Calculated properties

A neutral Cs vacancy (VCs) in Cs1 Fe1 Se2 (space group No. 71) (supercell of 32 atoms) was studied in DFT (LDA) (remark: doubtful: the average over energy may be far from the value at the Fermi level itself, and can even change the other way), where its spin polarisation near the Fermi level equals 25.19 %. Co1 Ni2 Si6 (100) (space group No. 71) (3.8 Å thick layer) was studied in DFT (LDA), where its surface energy equals 1.75 J/m². tin(IV) sulfide (SnS₂) (space group No. 43) was studied in PBE0, where its theoretical band gap equals 3.63 eV. Experimentally, SnS2 (berndtite, P-3m1) has a band gap of 2.1 eV. Within DFT-r2SCAN, In substituting for Mg in rutile MgF2 (space group P42/mnm) (1 in 8) is found to have a lattice constant a of 4.718 Å, a lattice constant c of 3.128 Å, a mean distance from the doped site to its 6 nearest neighbours of 2.242 Å and a change in volume per atom of 6.998 %. SnCSi6 (space group R3m) was studied in DFT-PBE (remark: doubtful), where its density of states within about 0.2 eV of the Fermi level equals 0.089 states/eV per atom. Al2 Au1 Cu1 (100) (space group No. 11) (12.4 Å thick layer) was studied in DFT (LDA) (remark: doubtful: the k-mesh, or the interpolation on it, may be too coarse), where its density of states within about 0.2 eV of the Fermi level equals 0.256 states/eV per atom. Al2NP (space group R3m) was studied in PET-OMAD-S (machine-learned potential), where its lowest optical phonon at the zone centre (negative if imaginary) equals 165.0 cm⁻¹. Hf1 N1 Ti1 (100) (space group No. 65) (10.4 Å thick layer) was studied in MACE-MPA-0 (machine-learned potential), where its surface energy equals 1.91 J/m². wurtzite cadmium telluride (112̄0) (11.7 Å thick layer) was studied in DFT-PBE, where its ionization energy equals 5.37 eV. Experiment gives CdTe (F-43m) an ionisation energy of 5.8 eV. Within DFT-PBE, a neutral Si vacancy in TaNiSi (space group F-43m) (24-atom cell) is found to have a density of states within about 0.4 eV of the Fermi level of 0.457 states/eV per atom. cuprite dicopper oxide (111) (9.7 Å thick layer) was studied in DFT-HSE06, where its ionization energy equals 5.67 eV. When it is measured, the ionisation energy is 5.78 eV ((111) face, 90 K, 6 eV laser photoemission). Within DFT-PBE, C2 Ta1 Zr1 (112̄0) (space group No. 166) (4.8 Å thick layer) is found to have a density of states within about 0.2 eV of the Fermi level of 0.493 states/eV per atom.